Comparing methods with experiment: volume

NiSeO4 (Cmcm): lab: 11.58 Å³/atom (diffraction) | calculated: r2SCAN+rVV10 11.36 Å³/atom; DFT-PBE 12.11 Å³/atom; DFT-r2SCAN 11.58 Å³/atom
AgCuS (Cmcm): lab: 18.00 Å³/atom (diffraction) | calculated: DFT-PBEsol 17.62 Å³/atom; DFT-PBE 19.18 Å³/atom; DFT-HSE06 19.22 Å³/atom
tetragonal Ru2Sn3: lab: 18.88 Å³/atom (diffraction) | calculated: DFT-PBE 19.85 Å³/atom; PET-MAD-S 1.6 (machine-learned potential) 19.07 Å³/atom; DFT-r2SCAN 19.14 Å³/atom
Mg3(BO3)(OH)3 (P63/m): lab: 8.27 Å³/atom (diffraction) | calculated: DFT-r2SCAN 8.52 Å³/atom; r2SCAN+rVV10 8.45 Å³/atom
Na3As (P63/mmc): lab: 25.17 Å³/atom (diffraction) | calculated: DFT-PBE 25.4 Å³/atom; DFT-r2SCAN 24.68 Å³/atom; DFT (LDA) 23.35 Å³/atom
Mn2O3 (R-3): lab: 9.87 Å³/atom (diffraction) | calculated: DFT-PBEsol 9.684 Å³/atom; DFT-r2SCAN 9.886 Å³/atom; r2SCAN+U 10.02 Å³/atom
Y2Al3Si2 (C2/m): lab: 19.11 Å³/atom (293 K, diffraction) | calculated: DFT-PBEsol 18.66 Å³/atom; DFT-PBE 19.18 Å³/atom; DFT-HSE06 19 Å³/atom
BaHI (P4/nmm): lab: 30.56 Å³/atom (diffraction); 28.73 Å³/atom (diffraction) | calculated: DFT-PBE 29.54 Å³/atom; DFT (LDA) 26.36 Å³/atom; DFT-HSE06 29.24 Å³/atom
K2ThMo3O12 (C2/c): lab: 15.33 Å³/atom (diffraction); 15.38 Å³/atom (293 K, diffraction) | calculated: DFT-r2SCAN 15.45 Å³/atom
Mn6Ni16Si7 (Fm-3m): lab: 11.96 Å³/atom (diffraction) | calculated: r2SCAN+rVV10 11.47 Å³/atom; DFT-PBE 11.69 Å³/atom; DFT-r2SCAN 11.61 Å³/atom
Na4CuMo3O12 (P-1): lab: 14.29 Å³/atom (diffraction) | calculated: r2SCAN+U 14.15 Å³/atom; DFT-r2SCAN 14.13 Å³/atom
C16H18N2O9 (P1): lab: 9.63 Å³/atom (296 K, diffraction) | calculated: r2SCAN+rVV10 8.83 Å³/atom
Ta3N5 (Cmcm): lab: 12.73 Å³/atom (diffraction); 12.82 Å³/atom (diffraction) | calculated: DFT-r2SCAN 12.79 Å³/atom; DFT (LDA) 12.44 Å³/atom; DFT-PBEsol 12.69 Å³/atom
As2S3 (P21/c): lab: 23.14 Å³/atom (diffraction); 23.38 Å³/atom (diffraction) | calculated: PBE+D3(BJ) 21.8 Å³/atom; MACE-MPA-0+D3(BJ) (machine-learned potential) 22.5 Å³/atom; SevenNet-0+D3(BJ) (machine-learned potential) 21.21 Å³/atom
K2NHS2O6 (C2/c): lab: 13.85 Å³/atom (diffraction) | calculated: DFT-r2SCAN 13.9 Å³/atom
rock-salt PbSe (Fm-3m): lab: 28.71 Å³/atom (diffraction); 28.67 Å³/atom (298 K, diffraction); 28.45 Å³/atom (120 K, diffraction) | calculated: PBE0 29.31 Å³/atom; DFT-r2SCAN 29.47 Å³/atom; optB88-vdW 30.28 Å³/atom